First-principles data

According to r2SCAN+DMFT at 600 K with a fixed double counting, rhombohedral Sc-Fe-Co-Ga compound ScFe3Co8Ga4 (R-3m, No. 166) has a magnetic-ion contribution to the states at the poorer edge of the DMFT gap (0 if there is no gap or a wide band sets it) of 0.00 % and a mean persistent Fe moment (DMFT) of 2.60 μB.

According to r²SCAN, the (01-12) surface of YSc(BO3)2 (R-3) has an E_surf of 1.00 J m⁻².

At the GW (G0W0 from HSE06) level, TeSe3O9 (Cc) shows a calculated band gap of 4.77 eV.

According to r²SCAN, hexagonal iron silicide Fe5Si3 (P6_3/mcm, No. 193) has a site magnetic moment (max.) of 2.46 μB, a Js of 0.00 T, a magnitude of the spin polarization at the Fermi level of 0.00 % and an energetic preference for ferromagnetism over the lowest-lying alternative ordering of -11 meV per magnetic atom. Experimentally, it has an ordered moment of 1.05 μB (Mn5Si3 type, for Fe, one of two inequivalent Fe sites) and a saturation magnetisation of 0.75 T.

According to r²SCAN, orthorhombic GaZnON (Pmc2_1, No. 26) has an E_form of -1.08 eV atom⁻¹.

At the G0W0 from HSE06 level, monoclinic VP2O7 (P2_1, No. 4) shows a spin-conserving Eg^dir (G0W0/HSE06) of 3.73 eV, a spin splitting of the conduction band edge (HSE06+G0W0) of 0.61 eV, a HSE06+G0W0 band gap of 3.73 eV and a splitting between majority- and minority-spin valence band edges in HSE06-based G0W0 of 1.19 eV.

At the r²SCAN level, the orthorhombic perovskite GaGdO3 (120) surface shows an E_surf of 1.48 J m⁻².

According to r²SCAN, MnPd5H4 (Cmmm) has an elastic shear modulus of 47 GPa and an elastic modulus of 128 GPa.

According to r²SCAN, NiAl3 (Pnma) has a bulk elastic modulus of 126 GPa.

According to r²SCAN, monoclinic BaB2S4 (Cc, No. 9) has a magnetic moment of 0.00 μB per atom.

According to r²SCAN, the quadruple perovskite V4Mn3CaO12 (100) surface has an E_surf of 1.42 J m⁻².

At the r2SCAN+rVV10 level, the orthorhombic rubidium tungsten sulfide Rb2WS4 (010) surface (Pnma, No. 62) shows an E_surf of 0.26 J m⁻².

At the r²SCAN level, the tetragonal Ta-Mo-Fe compound Ta4MoFe (001) surface (P4/mmm, No. 123) shows a work function φ of 4.27 eV.

According to HSE, stannite Cu2ZnSiTe4 (I-42m) has a calculated band gap of 1.02 eV. Measurements on Cu2ZnSiTe4 (I-42m) find a band gap of 1.47 eV (stannite, 300 K, direct).

According to HSE, CaZnSiO4·H2O (Cc) has a calculated Eg (direct) of 5.66 eV.

At the r²SCAN level, monoclinic lanthanum ruthenium silicide LaRuSi2 (P2_1/m, No. 11) shows an E_form of -0.88 eV atom⁻¹.

According to r²SCAN, monoclinic yttrium copper telluride YCuTe2 (P2/m, No. 10) has a calculated band gap of 0.44 eV. In the lab, YCuTe2 (low-temperature trigonal, P-3m1) shows a band gap of 0.6 eV (ceramic).

At the r2SCAN+rVV10 level, the rhombohedral Ho2CTe (10-17) surface (R-3m, No. 166) shows a work function φ of 4.29 eV.

According to r2SCAN+U, triclinic Cu5Bi2B4O14 (P-1, No. 2) has an atomic volume of 11.9 Å³/atom.

According to r2SCAN+D4, trigonal hafnium vanadium iodide HfVI6 (P-31m, No. 162) has a magnetic moment of 0.00 μB per atom.

According to r²SCAN, tetragonal tantalum cobalt boride Ta2CoB2 (P4/mbm, No. 127) has an atomic volume of 11.2 Å³/atom.

At the HSE level, NaAlMo2O8 (C2/c) shows a calculated band gap of 5.32 eV. In the lab, it shows an optical gap of 4.5 eV (monoclinic, ceramic, diffuse reflectance).

At the r²SCAN level, tetragonal Ni-Pd compound Ni4Pd (I4/mmm, No. 139) shows an atomic volume of 11.5 Å³/atom.

According to HSE, Magnéli phase V6O11 has a calculated Eg (direct) of 1.25 eV, a crystallographic density Dx of 4.69 g/cm^3 and a signed distance to the hull of all other phases (positive above) of 16 meV per atom.

At the r²SCAN level, the monoclinic yttrium aluminum carbide Y5Al3C4 (001) surface (C2/m, No. 12) shows an E_surf of 1.15 J m⁻².

At the r²SCAN level, Ba2CaCu2HgO6 (P4/mmm) shows a site magnetic moment (max.) of 0.47 μB, a Js of 0.00 T and an energetic preference for ferromagnetism over the lowest-lying alternative ordering of -43 meV per magnetic atom.

At the r²SCAN level, YAl3N4 (Cm) shows an atomic volume of 12.2 Å³/atom.

At the r²SCAN level, the monoclinic Co2GeP (010) surface (P2_1/c, No. 14) (spin-restricted) shows a work function φ of 4.86 eV.

At the r²SCAN level, CdMn2O4 (I41/amd) shows an elastic shear modulus of 37 GPa and an elastic modulus of 101 GPa.

According to r2SCAN+rVV10, monoclinic calcium iron arsenide CaFe5As3 (P2_1/m, No. 11) has a crystallographic density Dx of 6.71 g/cm^3, a signed distance to the hull of all other phases (positive above) of 40 meV per atom, a cohesion energy of 4.33 eV atom⁻¹ and a N(EF) of 0.40 per eV per atom.

According to r²SCAN, hexagonal calcium iridium oxide Ca5Ir3O12 (P-62m, No. 189) has a bulk elastic modulus of 135 GPa.

According to HSE, hexagonal lead telluride PbTe (P6_3/mmc, No. 194) has a calculated Eg (direct) of 0.45 eV. As measured, PbTe (rocksalt, Fm-3m) has a smallest direct gap of 0.32 eV (300 K, direct).